Crystal, Space group, System, measured, Functional, Remark, Result
trigonal Ag₃CsO₂, P3̄m1, -, -, DFT-PBEsol, -, atomic volume 24.8 Å3/atom
MoFeNi2P2, Amm2, -1% biaxial strain in the (001) plane, -, SevenNet-0 (machine-learned potential), -, atomic volume 11.7 Å3/atom
trigonal Pt₃SSe₇Ta, P3m1, -, -, SCAN, doubtful: it includes the strain energy of another functional's geometry, E_f -0.60 eV/atom
tetragonal rutile vanadium dioxide, -, -, volume = 9.77 Å³/atom (diffraction), DFT (r2SCAN), -, atomic volume 9.8 Å3/atom
tetragonal ordered InP₀.₅As₀.₅, P4̄m2, at 2 GPa, -, SevenNet-l3i5 (machine-learned potential), -, atomic volume 27.1 Å3/atom
triclinic Ag₂As₂HgS₆Zn, P1, -, -, DFT (r2SCAN), -, atomic volume 21.9 Å3/atom
chalcopyrite CuGaSe2, I-42d, at 3 GPa, "CuGaSe2 (I-42d) at ambient pressure: volume = 21.76 Å³/atom (293 K, diffraction)", DFT-PBE, -, atomic volume 21.6 Å3/atom
rhombohedral AlAsBN, R3m, -2.25% biaxial strain in the (10-10) plane, -, DFT (LDA), -, E(ε) − E(0) 15.21 meV atom⁻¹; mean in-plane stress σ_∥ (positive = tensile) -9.222 GPa
orthorhombic GeO₈Si₂Sn, Imm2, "+1.5% uniaxial strain along [010], other dimensions held", -, HSE06@PBE, -, computed direct band gap 4.533 eV
rhombohedral ordered In₁.₅Al₀.₅O₃, R3, -1.2% biaxial strain in the (10-10) plane, -, DFT-PBE, -, length of lattice vector c 14.09 angstrom; mass density 6.577 g/cm^3; mean NN distance 2.004 angstrom; min. O–1NN distance 1.913 angstrom; maximum first-shell O–neighbour separation r_max 2.319 angstrom; ε_zz (z normal to the (101̄0) plane) 1.006 %
1T-hafnium diselenide, P3̄m1, +3.6% shear strain between [11-20] and [0001], -, optB88-vdW, without LO-TO splitting, ω_max(Γ) 212 cm⁻¹
tetragonal PbZrO₃ (PZO), I4/mcm, -, "PbZrO3 (Pbam): volume = 14.25 Å³/atom (300 K, diffraction)", DFT-PBEsol, -, atomic volume 14.0 Å3/atom
orthorhombic Ag₃Co, Pmm2, -, -, DFT-PBEsol, -, atomic volume 15.2 Å3/atom
orthorhombic Cd₂Hg₂SSeTe₂, Pmm2, -, -, PBE+D3(BJ), -, computed energy gap 0.00 eV
tetragonal HfN₂Pb, P4/nmm, -, -, DFT (r2SCAN), -, computed direct band gap 0.997 eV
Cr4GaAlC2, P-6m2, +0.5% biaxial strain in the (0001) plane, -, DFT-PBE, -, atomic volume 11.2 Å3/atom
monoclinic HfPtS₄, C2/m, -, -, DFT (LDA), -, computed direct band gap 0.726 eV
tetragonal ordered Hf₀.₇₅Zr₀.₂₅O₂, I4̄2m, -1.5% biaxial strain in the (100) plane, -, PET-MAD-S 1.6 (machine-learned potential), -, atomic volume 10.9 Å3/atom
Zn2SeTe, P3m1, -, -, PET-MAD-S 1.6 (machine-learned potential), -, Voigt–Reuss–Hill shear modulus 26.14 GPa; VRH-averaged elastic modulus E 67.29 GPa; elastic stiffness constant C11 88.51 GPa; elastic stiffness constant C12 36.70 GPa; elastic stiffness constant C13 29.19 GPa; elastic stiffness constant C33 107.4 GPa
trigonal NaSbTe₂, P3m1, -, -, PET-OMat-S (machine-learned potential), -, Voigt–Reuss–Hill shear modulus 6.51 GPa; VRH-averaged elastic modulus E 17.20 GPa; elastic stiffness constant C11 40.77 GPa; elastic stiffness constant C12 25.51 GPa; elastic stiffness constant C13 6.39 GPa; elastic stiffness constant C33 14.92 GPa
rhombohedral N₈Si₃Zr₃, R3, -, -, DFT-PBEsol, -, computed energy gap 2.42 eV
hcp aluminum, -, -, -, SCAN, -, DOS near E_F (about ±0.2 eV) 0.409 states/eV per atom; average v_F 15.22 10⁵ m/s
rhombohedral C₄Si, R3̄m, -, -, DFT-PBE, -, computed direct band gap 2.958 eV
orthorhombic N₄NbTi₃, Cmmm, -, -, DFT-PBE, -, DOS near E_F (about ±0.2 eV) 0.421 states/eV per atom
tetragonal AlLa₂O₆Ru, P4/mmm, at 9 GPa, -, PET-OMat-S (machine-learned potential), -, atomic volume 11.3 Å3/atom
monoclinic InN₆Sc₂Y₃, Cm, -, -, DFT (r2SCAN), doubtful: it includes the strain energy of another functional's geometry, E_f -1.69 eV/atom
tetragonal FeMnNi₃Pt₃, P4̄m2, on the lattice of MnFeCo3Ni3, -, vdW-DF2, -, total magnetic moment per atom 1.17 μ_B/atom
NaTl-type LiZn, Fd3̄m, -, -, DFT (LDA), -, E_f -0.19 eV/atom
antifluorite rubidium selenide, -, at 4 GPa, -, SCAN, -, computed direct band gap 3.026 eV
S₄SnZr, -, "nanosheet, +1% uniaxial strain in its plane, at right angles to a shortest lattice vector", -, DFT-PBE, doubtful: the gap is so narrow that the bands may be inverted, electron effective mass 0.39 m_e
monoclinic ordered W₀.₅Mo₀.₅S₂, Pm, -, "W0.5Mo0.5S2 (alloy, P63/mmc): band gap = 1.4 eV (photoluminescence at ambient conditions)", DFT (LDA), -, computed energy gap 0.77 eV
orthorhombic ordered W₀.₅Mo₀.₅O₃, Cmm2, +0.5% uniaxial strain along [010], -, DFT-PBE, -, maximum first-shell Mo–neighbour separation r_max 1.794 angstrom; mean ε_trans -0.201 %